Simulation summary

Ag2CdSnTe4 [I-42m, #121] by r²SCAN → lattice thermal conductivity in its best direction at 300 K by the Boltzmann equation in r2SCAN 1.34 W/(m K)
Zr4Ga2S [C2/m], (20-1) surface by r²SCAN → surface energy 1.57 J/m2
K2TeOF4 [C2/c, #15] by r2SCAN+rVV10 → volume 17.2 Å³/atom; vs measured: K2TeOF4 (Cmcm): volume 17.95 Å³/atom (diffraction)
BaCd(CO3)2 [R-3] by r²SCAN → volume 13.9 Å³/atom
Mg2GaAsN4 [Pmn2_1, #31] by r²SCAN → density 4.40 g/cm³, energy above competing phases 14 meV/atom, cohesive energy 4.18 eV/atom
KLa5Te8 [I-4, #82] by Boltzmann equation in the hybrid HSE06 → share of the lattice thermal conductivity that is tunnelling between modes in HSE06 at 300 K 15.88 %, ratio of the best direction's lattice thermal conductivity to the worst's at 300 K by the Boltzmann equation in HSE06 1.18, lattice thermal conductivity in its worst direction at 300 K by the Boltzmann equation in HSE06 0.97 W/(m K), mean width of the phonons, as a share of their frequency, in HSE06 at 300 K 1.7 %, mean lattice thermal conductivity at 300 K by the Boltzmann equation in HSE06 1.03 W/(m K)
YHf3N4 [C2/m, #12] by r²SCAN → shear modulus 170 GPa, Young's modulus 415 GPa
CaNb2O4 [Pbcm, #57] by r²SCAN → lattice thermal conductivity in its best direction at 300 K by the Boltzmann equation in r2SCAN 34.87 W/(m K)
Na2TiNbSi2O8(PO4) [Cc, #9] by PBE0 → volume 12.9 Å³/atom
orthorhombic CaZrO3 [Pnma, #62] by r²SCAN → shear modulus 94 GPa, Young's modulus 236 GPa; vs measured: Young's modulus 180 GPa (ceramic)
zinc-blende MgS by HSEsol, of the electrons alone, at long wavelengths → birefringence 0.000, refractive index 1.950; vs measured: MgS (Fm-3m): refractive index 2.271 (at 589 nm, 298 K)
ZrGe7O16 [Immm, #71] by r²SCAN → electronic permittivity by r2SCAN 4.15
Fe8Al3 [R-3m], (10-11) surface by r²SCAN → surface energy 2.32 J/m2
Ag2BeSiTe4 [I-4, #82] by r2SCAN's bands fitted to HSE06's (with spin-orbit coupling) → band gap of the bands used, in HSE06 with spin-orbit coupling 1.60 eV
Pd5AlSb [P4/mmm, #123] by r²SCAN → volume 16.4 Å³/atom
Pd3Se8 [R-3] by r²SCAN → volume 21.5 Å³/atom